compound	space group	case	experimental value	method	remark	result
Li2HgSnSSe3	Cm, No. 8	-	-	optB88-vdW	-	atomic volume 26 Å3/atom
Fe4CoPdNi2	I4/mmm, No. 139	-	-	PET-OMat-S (machine-learned potential)	-	second-order elastic constant C44 106.2 GPa; Poisson's ratio (Hill) 0.296; polycrystalline longitudinal sound velocity 5.245 km/s; polycrystalline shear wave velocity 2.821 km/s; elastic Debye temperature θD 410.9 K
Ni2SiO4 spinel	-	uniaxial strain ε = -0.5% along [111]	Ni2SiO4 (Pnma): ordered moment = 2.08 μB (for Ni, the larger of two sites' moments, at 2 K, by neutron diffraction, on a powder)	MVS	-	highest spin magnetic moment among all atomic sites 1.673 Bohr magnetons
PSeF3	Pmn2_1, No. 31	8 GPa	-	r2SCAN+D3(BJ)	-	electron band mass 0.66 mₑ
TlAlW2O8	P-3m1	-	-	DFT-PBEsol	without LO-TO splitting	maximum zone-center phonon frequency (no LO-TO splitting) 1027 1/cm
ZrCoNiZn	F222, No. 22	(110) in-plane biaxial strain of +1.5%	-	DFT-r2SCAN	-	first-shell Co bond distance (max.) 2.632 Å; lattice strain Δd/d0 of the (110) planes -1.369 %
Na2CdBr4	Cmmm	-1.5% uniaxial strain along [001]	-	mTASK	-	photon energy at which the absorption coefficient reaches 10 μm⁻¹ 5.914 eV; reflectivity at 589 nm 5.458 %; index of refraction at 589 nm 1.610; k at 589 nm 0.000; index of refraction at 193 nm 2.015; k at 193 nm 0.307
Mg3P2O8	Cmce	+2% biaxial strain in the (001) plane	-	B3PW91	-	calculated band gap Eg 7.2 eV